First-principles data

Within WC, L12 TiPd3 [#221] (+1% biaxial strain parallel to (001)) (remark: without LO-TO splitting) is found to have a highest zone-center phonon of 226 cm⁻¹.
Within GW (G₀W₀@HSE06), tetragonal strontium magnesium oxide (SrMgO2) [#141] is found to have a calculated band gap of 5.77 eV.
trigonal H2Hg2O3 [#164] was studied in RPA@r2SCAN, where its formation energy equals -0.52 eV per atom.
monoclinic Au2AsPO8 [#5] was studied in r2SCAN, where its volume equals 14.7 Å³ per atom.
tetragonal ordered In0.75Al0.25P [#121] was studied in PET-OMat-S (machine-learned potential), where its volume equals 24.8 Å³ per atom.
PbMoF6 [R-3] was studied in LDA+SOC, where its density of states within about 0.2 eV of the Fermi level equals 0.916 states/eV per atom, its largest spin moment on one atom equals 1.638 μB and its largest orbital moment on one atom, in size equals 0.320 μB.
Within HSE06, Au2InAlS2Se2 [C2] is found to have a mean distance from the Au site to its 4 nearest neighbours of 2.813 Å.
Within MACE-MPA-0 (machine-learned potential), MgZr3N [Pmmm] (at 4 GPa) is found to have a lowest optical phonon at the zone centre (negative if imaginary) of 105.8 cm⁻¹.
Within PBEsol, In2B3P2Sb3 [Imm2] is found to have a formation energy of 0.26 eV per atom.
tetragonal CdSiN2 [#122] ((001) in-plane biaxial strain of +2.4%, no out-of-plane cell relaxation) was studied in SOGGA (remark: without LO-TO splitting), where its highest zone-center phonon equals 856 cm⁻¹.
tetragonal strontium rhodium germanide (SrRhGe3) [#107] was studied in AM05, where its volume equals 19.8 Å³ per atom.
Within SCAN+rVV10, tetragonal PoAlGaTe4 [#82] is found to have a calculated band gap of 1.42 eV.
When Ti2AlN (P63/mmc) is measured, the density is 4.3 g/cm³. Within r2SCAN, Ti2AlN [R-3m] is found to have a density of 4.307 g/cm³, a mean distance to the nearest neighbour of 2.269 Å, a lattice constant a of 2.974 Å, a lattice constant c of 20.65 Å and a shortest distance from Al to another atom of 2.851 Å.
monoclinic ordered Cs0.5Rb0.5KAuSb [#6] was studied in LDA (remark: doubtful), where its hole mass (harmonic mean over directions) equals 1.273 m_e.
Within PBEsol+SOC, tetragonal lithium uranium oxide (Li3UO4) [#139] (+2% uniaxial strain parallel to [100]) is found to have a largest spin moment on one atom of 0.890 μB and a largest orbital moment on one atom, in size of 1.179 μB.
Within LDA, CdAl2SeTe3 [P1] (remark: doubtful: it includes the strain energy of another functional's geometry) is found to have a formation energy of -0.49 eV per atom.
monoclinic Hg3SeTe2 [#5] was studied in mBJ, where its calculated band gap equals 1.31 eV.
BaIr2Ru [R3m] (on the lattice of BaIr2Ni) was studied in PBEsol, where its density of states within about 0.2 eV of the Fermi level equals 1.203 states/eV per atom and its mean Fermi velocity equals 2.559 10⁵ m/s.
Measurements on unstrained SiO2 (P42/mnm) find a highest zone-centre phonon of 966.2 cm⁻¹ (Raman). Within Tersoff (force field), beta-cristobalite silica [#122] (+4.5% [110]/[001] shear strain) (remark: without LO-TO splitting) is found to have a highest zone-center phonon of 1235 cm⁻¹.
monoclinic AlB2N3 [#8] was studied in rev-vdW-DF2 (remark: without LO-TO splitting), where its highest zone-center phonon equals 1291 cm⁻¹.
Within PBEsol, monoclinic PbZn3TeSe2S [#6] is found to have a mean electronic relative permittivity of 8.770 and a long-wavelength refractive index (mean over directions) of 2.961.
Within PBEsol, In4SbAs3 [Pm-3m] is found to have a volume of 23.9 Å³ per atom.
Ni3In [Pm-3m] (-2.4% uniaxial strain along [001]) was studied in MACE-MPA-0 (machine-learned potential) (remark: without LO-TO splitting), where its highest zone-center phonon equals 235 cm⁻¹.
LiRhNiIn [F-43m] was studied in r2SCAN, where its volume equals 14.0 Å³ per atom.
rhombohedral SrAu2Al intermetallic [#166] was studied in LDA, where its density of states within about 0.2 eV of the Fermi level equals 0.445 states/eV per atom and its mean Fermi velocity equals 7.437 10⁵ m/s.
triclinic CoAgGaSe2S [#1] was studied in PET-OMat-S (machine-learned potential) (remark: not the ground state), where its shear modulus (Hill average) equals 19.39 GPa, its Young's modulus (Hill average) equals 52.47 GPa, its Poisson's ratio (Hill average) equals 0.353, its longitudinal speed of sound in a polycrystal equals 4.080 km/s, its transverse speed of sound in a polycrystal equals 1.944 km/s and its elastic Debye temperature equals 228.9 K.
Ca2LaTaO6 [C2/m] (+3.38% shear strain between [100] and [010]) was studied in r2SCAN+D3(BJ)+SOC, where its energy relative to the unstrained cell equals 0.848 meV/atom and its shear stress equals 0.569 GPa.
Within PET-OMat-S (machine-learned potential), TaNi6Ga [P-6m2] is found to have a formation energy of -0.30 eV per atom.
hexagonal FeNi5 intermetallic [#187] was studied in HSE06, where its volume equals 11.5 Å³ per atom.
monoclinic ordered CuIn0.5Ga0.5O2 [#12] was studied in r2SCAN (remark: without LO-TO splitting), where its highest zone-center phonon equals 697 cm⁻¹.
tetragonal strontium gallium silicide (SrGa3Si) [#107] was studied in PBEsol, where its shear modulus (Hill average) equals 33.05 GPa, its Young's modulus (Hill average) equals 84.14 GPa, its elastic constant C11 equals 89.69 GPa, its elastic constant C12 equals 57.32 GPa, its elastic constant C13 equals 36.26 GPa and its elastic constant C33 equals 117.2 GPa.
Within MS0, monoclinic Ba4Zn2BiAsSb2 [#6] (remark: doubtful: it includes the strain energy of another functional's geometry) is found to have a formation energy of -0.87 eV per atom.